TaAlPb$_{2}$O$_{6}$ in #123 was studied in PBEsol, where its hole mass (harmonic mean over directions) equals 0.461 m_e.

In experiments on unstrained SiO2 (P42/mnm), the highest zone-centre phonon is 966.2 cm⁻¹ (Raman). Within PBEsol, SiO2 in P6222 (+1.5% biaxial strain in the (10-10) plane) (remark: without LO-TO splitting) is found to have a top optical phonon of 1170 cm-1.

Within PBE, WNbSi$_{4}$ in #12 (+2.25% biaxial strain in the (100) plane, other dimensions held) is found to have a mean distance to the nearest neighbour of 2.666 Å, a shortest distance from Si to its first shell of neighbours of 2.654 Å and a longest distance from Si to its first shell of neighbours of 2.768 Å.

As measured, unstrained SiC (3C, F-43m) has a band gap of 2.39 eV (298 K). 3C-SiC in F-43m (+3% biaxial strain in the (110) plane, other dimensions held) was studied in PBEsol, where its computed band gap equals 1.08 eV.

SrHfBi2Sb4 in P4/mmm (at 3 GPa) was studied in PBE (remark: doubtful: the k-mesh, or the interpolation on it, may be too coarse), where its density of states at the Fermi level equals 0.736 states/eV per atom.

Within PBE, AlCo in #166 (spins alternating (0001) planes) is found to have a density of states within about 0.4 eV of the Fermi level of 0.872 states/eV per atom, a largest spin moment on one atom of 0.788 μB and an energy relative to the ferromagnetic start of -8.27 meV per Co atom.

InSc$_{3}$N$_{4}$ in #166 (-1.5% uniaxial strain along [0001]) was studied in PET-MAD-S 1.6 (machine-learned potential), where its volume equals 11.5 Å³/atom.

Rh2O3(III)-type In$_{2}$O$_{3}$ was studied in r2SCAN, where its hole mass (harmonic mean over directions) equals 2.159 m_e.

Within vdW-DF-C09, GaBNP in #156 (at 2 GPa) is found to have a volume of 12.6 Å³/atom.

beta-Sn was studied in r²SCAN+D3(BJ) (remark: doubtful: it includes the strain energy of another functional's geometry), where its energy relative to the Pm-3m structure equals -41.48 meV/atom.

In the lab, PtSi (Pnma) shows a formation enthalpy of -120 kJ/mol (298.15 K). PtSi in #186 was studied in r2SCAN, where its energy of formation equals -0.42 eV/atom.

Within HSE06, AgBa$_{2}$O$_{6}$I in #225 (at 6 GPa) is found to have a computed band gap of 0.96 eV.

GaInAs$_{2}$ in #156 was studied in PET-OMat-S (machine-learned potential), where its elastic constant C44 equals 24.56 GPa, its Poisson's ratio (Hill average) equals 0.257, its Vickers hardness (empirical estimate) equals 4.313 GPa, its longitudinal speed of sound in a polycrystal equals 4.103 km/s, its transverse speed of sound in a polycrystal equals 2.347 km/s and its elastic Debye temperature equals 259.5 K.

Within LDA, Zn$_{5}$S$_{2}$Se$_{2}$Te in #160 is found to have a computed band gap of 0.23 eV.

GeSi5 in Cm (+2.4% biaxial strain in the (001) plane) was studied in PBEsol, where its volume equals 22.7 Å³/atom.

Ge$_{3}$Si$_{3}$N$_{8}$ in #174 (-1% biaxial strain in the (0001) plane) was studied in PBEsol (remark: doubtful), where its hole mass (harmonic mean over directions) equals 1.473 m_e.